First-principles data

compound; space group; system; method; remark; result; expt.
GeSb3; R-3m; -; LDA; doubtful: it includes the strain energy of another functional's geometry; energy of mixing from Sb and Ge in the R-3m structure 29.55 meV/atom; -
calcium vanadium oxide (Ca2V2O7); No. 2; -1.5% uniaxial strain along [010]; HSE06; -; calculated smallest direct gap 4.593 eV; unstrained Ca2V2O7 (P-1): band gap 2.67 eV (powder, UV-visible absorption edge)
BaHBrCl; No. 6; -; LDA; -; volume 25 Å³/atom; -
GaCl2I; No. 2; at 0.5 GPa; rVV10; -; lowest optical phonon at the zone centre (negative if imaginary) 37.08 cm⁻¹; -